With r²SCAN+D3(BJ), we obtain for Cl4NaNbO (C2, #5) (remark: doubtful) a harmonic mean of the directional hole effective masses of 2.847 m₀.
Calculations on BeZnTe2 (Pmn21) (-2.4% uniaxial strain along [001]) with r²SCAN+D3(BJ)-ATM yield a calculated lowest direct bandgap of 2.161 eV.
Experiment gives unstrained AgTlSe (Pnma) a volume of 25.11 Å³/atom (diffraction). With PET-OMAD-S (machine-learned potential), we obtain for silver thallium selenide (AgTlSe) (Pnma, #62) ((010) plane strained biaxially by -2.4%) a mean atomic volume of 23.0 Å^3/atom.
Calculations on Si2GeSn (P3m1) with PBEsol yield a DOS near E_F (about ±0.2 eV) of 0.048 states/eV per atom.
Calculations on lanthanum indium silver sulfide (La4InAgS8) (F-43m, #216) with PBEsol yield a bulk modulus B_0 of 56 GPa.
With r²SCAN, we obtain for La2Cu2I (P-6m2) a phonon contribution to the basal-plane electrical resistivity at 300 K of 63.47 μΩ cm, a 300 K lattice-scattering resistivity along c of 1112 μΩ cm, an electron-phonon coupling strength λ of 0.560 and an electron mean free path (EMFP) at 300 K of 2.928 nm.
Calculations on AlIn2P2Sb2Ti (P1, #1) with r²SCAN yield a mean atomic volume of 27.8 Å^3/atom.
With HISS, we obtain for Ca2NiPd (Immm) a calculated E_gap of 0.00 eV.
With PET-MAD-S 1.6 (machine-learned potential), we obtain for ZrNbAl2Ga2 intermetallic (Imm2, #44) a ΔH_f of -0.46 eV per atom.
With PBEsol, we obtain for indium gallium aluminum antimonide (In2Ga2AlSb5) (Imm2, #44) a G_VRH of 25.74 GPa, a VRH Young's modulus of 65.45 GPa, a Poisson's ratio (Hill) of 0.271, a H_V (empirical estimate) of 3.887 GPa, a polycrystalline P-wave velocity of 3.903 km/s and a polycrystalline transverse sound velocity of 2.187 km/s.
Calculations on barium strontium nickel silicide (BaSr3Ni4Si4) (I4mm, #107) with HSEsol+SOC yield a mean atomic volume of 23.6 Å^3/atom.
Calculations on VMo6 (R-3m) with HSE06 yield a mean atomic volume of 15.1 Å^3/atom.
Calculations on Au2In intermetallic (Fd-3m, #227) with PBEsol (remark: doubtful) yield a DOS near E_F (about ±0.2 eV) of 0.449 states/eV per atom.
Calculations on lead bismuth selenide (Pb3Bi2Se6) (R-3m, #166) with rev-vdW-DF2 yield an electron effective mass m* of 0.14 m₀.
Calculations on potassium gallium bismuth oxide (K2GaBiO4) (P2/m, #10) with vdW-DF3-opt2 yield a mean atomic volume of 14.9 Å^3/atom.
With PBEsol, we obtain for tungsten nitride (W2N) (P63/mmc, #194) (remark: without LO-TO splitting) a highest Γ-point phonon frequency of 579 1/cm.
With GAM, we obtain for Ca3MgSc2Ag6 intermetallic (I4mm, #107) a mean atomic volume of 24.1 Å^3/atom.
When Ga2AlN3 (alloy, P63mc) is measured, the band gap is 4.09 eV (film, photoluminescence peak). With DD-RSH-CAM, we obtain for Ga2AlN3 (I-4m2) (-0.75% biaxial strain in the (110) plane) a calculated E_gap of 4.36 eV.
Calculations on O5SSrZn (C2/c, #15) with PBEsol yield a harmonic mean of the directional hole effective masses of 2.122 m₀.
With PBEsol, we obtain for barium lanthanum iridium germanide (BaLaIr2Ge2) (P4mm, #99) a bulk modulus B_0 of 52 GPa.
Experimentally, unstrained Mn3ZnC (Pm-3m) has an ordered moment of 1.3 μB (powder, for Mn, 295 K, neutron diffraction). Calculations on Mn3ZnC (Pm-3m) (-1.2% biaxial strain in the (110) plane) with PBEsol yield a DOS near E_F (about ±0.2 eV) of 0.990 states/eV per atom, a spin polarization near E_F of -33.12 %, a largest atomic spin magnetic moment of 1.673 Bohr magnetons, a strain energy per atom of 2.718 meV/atom and a mean in-plane normal stress in the tension-positive convention of -3.479 GPa.
Calculations on NiSi (P63/mmc) with MS2 yield a DOS near E_F (about ±0.2 eV) of 0.409 states/eV per atom and an average band velocity magnitude at E_F of 7.615 10⁵ m/s.
With HSE06, we obtain for Ca3In2Ga intermetallic (Cmmm, #65) a mean atomic volume of 27.4 Å^3/atom.
Measurements on O7TaY3 (C2221) find a volume of 13.17 Å³/atom (diffraction). With MACE-MPA-0 (machine-learned potential), we obtain for weberite-type O7TaY3 (C2221, #20) a mean atomic volume of 13.7 Å^3/atom.